DFT results

In the lab, AlTi4N3 (P63/mmc) shows a bulk modulus of 216 GPa (powder, synchrotron X-ray diffraction in a diamond anvil cell to 55 GPa). With r2SCAN, we obtain for AlTi4N3 [P63/mmc] a frequency-pressure slope of the highest phonon mode of 3.8 cm-1/GPa, a mode gamma of the highest-energy phonon of 1.30, a γ_min for phonon modes with ω ≥ 50 cm-1 of 1.1 and an elastic bulk modulus of 212 GPa.

Calculations on LaPtGa [Pnma] with r2SCAN yield a frequency-pressure slope of the highest phonon mode of 2.9 cm-1/GPa, a mode gamma of the highest-energy phonon of 1.56, a γ_min for phonon modes with ω ≥ 50 cm-1 of 1.3 and an elastic bulk modulus of 100 GPa.

With r2SCAN+U, we obtain for Co₂O(PO₄) [I4₁/amd] a frequency-pressure slope of the highest phonon mode of 6.2 cm-1/GPa, a mode gamma of the highest-energy phonon of 0.95 and an elastic bulk modulus of 160 GPa.

As measured, NbS2 (R3m) has a bulk modulus of 57 GPa (3-layer polytype, powder X-ray diffraction in a diamond anvil cell to 14 GPa). With r2SCAN+rVV10, we obtain for 3R-NbS2 [R3m] a frequency-pressure slope of the highest phonon mode of 4.7 cm-1/GPa, a mode gamma of the highest-energy phonon of 0.46, a γ_min for phonon modes with ω ≥ 50 cm-1 of 0.17 and an elastic bulk modulus of 38 GPa.

With r2SCAN, we obtain for HgB₄O₇ [Pmn2₁] a frequency-pressure slope of the highest phonon mode of 4.2 cm-1/GPa, a mode gamma of the highest-energy phonon of 0.47, a γ_min for phonon modes with ω ≥ 50 cm-1 of 0.06 and an elastic bulk modulus of 143 GPa.

With r2SCAN+rVV10, we obtain for Ag2CdSnTe4 [I-42m] a frequency-pressure slope of the highest phonon mode of 5.2 cm-1/GPa, a mode gamma of the highest-energy phonon of 1.25, a γ_min for phonon modes with ω ≥ 50 cm-1 of -0.9 and an elastic bulk modulus of 44 GPa.

With r2SCAN, we obtain for Zr₂Zn [I4/mmm] a frequency-pressure slope of the highest phonon mode of 2.6 cm-1/GPa, a mode gamma of the highest-energy phonon of 1.31, a γ_min for phonon modes with ω ≥ 50 cm-1 of 0.8 and an elastic bulk modulus of 103 GPa.

With r2SCAN, we obtain for CdZn4O5 [I-4m2] a frequency-pressure slope of the highest phonon mode of 5.0 cm-1/GPa, a mode gamma of the highest-energy phonon of 1.30, a γ_min for phonon modes with ω ≥ 50 cm-1 of -3.4 and an elastic bulk modulus of 140 GPa.

Calculations on orthorhombic PdS₂ with r2SCAN+rVV10 yield a frequency-pressure slope of the highest phonon mode of 3.1 cm-1/GPa, a mode gamma of the highest-energy phonon of 0.23, a γ_min for phonon modes with ω ≥ 50 cm-1 of -1.1 and an elastic bulk modulus of 35 GPa.

Calculations on Co₂(SeO₃)F₂ [Pnma] with r2SCAN+U yield a frequency-pressure slope of the highest phonon mode of 3.6 cm-1/GPa, a mode gamma of the highest-energy phonon of 0.35, a γ_min for phonon modes with ω ≥ 50 cm-1 of 0.0 and an elastic bulk modulus of 80 GPa.

With r2SCAN, we obtain for MgPt₅P [P4/mmm] a frequency-pressure slope of the highest phonon mode of 3.8 cm-1/GPa, a mode gamma of the highest-energy phonon of 2.46, a γ_min for phonon modes with ω ≥ 50 cm-1 of 2.2 and an elastic bulk modulus of 218 GPa.

Calculations on Y₅Si₄ [Pnma] with r2SCAN yield a frequency-pressure slope of the highest phonon mode of 2.5 cm-1/GPa, a mode gamma of the highest-energy phonon of 0.55, a γ_min for phonon modes with ω ≥ 50 cm-1 of 0.48 and an elastic bulk modulus of 77 GPa.